DFT results

PET-MAD-S 1.6 (machine-learned potential) run on alpha2-GaTi3 finished: V/N = 16.2 Å³/atom; vs measured: volume 16.54 Å³/atom (diffraction)
SevenNet-l3i5 (machine-learned potential) run on ordered ScTa0.5Nb0.5RuFe in P4mm, tetragonal, 1/1 SL finished: V/N = 15.5 Å³/atom